| compound | symmetry | case | theory | remark | result | experiment |
|---|---|---|---|---|---|---|
| HfNbO4 | P-4m2, #115 | at 3 GPa | DFT (PBE) | - | volume change -1.644 % | - |
| InGaSSe | P3m1 | +3% biaxial strain in the (0001) plane, other dimensions held | HSE06@PBE | - | calculated minimum direct energy gap 0.890 eV | - |
| YSi2 | P6/mmm, #191 | +2% biaxial strain in the (0001) plane | PET-OMAD-S (machine-learned potential) | - | volume 19.1 Å³ per atom | unstrained YSi2 (P6/mmm): volume 17.53 Å³/atom (diffraction) |
| Ba3CdNb2O9 | P-3m1, #164 | - | SevenNet-0 (machine-learned potential) | - | volume 15.2 Å³ per atom | - |
| CrTiCN | Cm, #8 | - | DFT-LDA | doubtful: it includes the strain energy of another functional's geometry | ΔHf -0.94 eV per atom | - |
| PbZnSSe | R3m, #160 | - | WC | - | ΔHf -0.49 eV per atom | - |
| FeCo3Pd2 | P3m1, #156 | - | DFT (PBEsol) | - | lattice parameter a 2.600 angstrom; lattice parameter c 24.84 angstrom; density 10.17 g/cm3; avg. NN distance rNN 2.495 angstrom | - |
| Cd3Ga2SnO8 | Cm | -1% biaxial strain in the (100) plane | PBE+D3(BJ) | - | calculated band gap Eg 0.35 eV | - |
| CuNi3Zn4 | I4/mmm, #139 | +1.6% biaxial strain in the (001) plane | DFT (PBEsol) | - | DOS within ~0.2 eV of EF 0.432 states/eV per atom; E_strain 2.077 meV/atom; mean in-plane stress σ∥ (positive = tensile) 1.466 GPa | - |
| NbSbBr | P3m1 | +0.5% biaxial strain in the (0001) plane | r²SCAN+rVV10 | - | DOS within ~0.2 eV of EF 0.663 states/eV per atom; mean Fermi velocity ⟨vF⟩ 3.671 10⁵ m/s | - |
| VPt2S6 | C2/m | on the lattice of VPt2Se6 | r²SCAN+rVV10 | - | magnetic moment per atom 0.14 μB/atom | - |
| TiWIrCu | P4mm, #99 | - | RPBE | - | DOS within ~0.2 eV of EF 0.799 states/eV per atom; mean Fermi velocity ⟨vF⟩ 2.157 10⁵ m/s | - |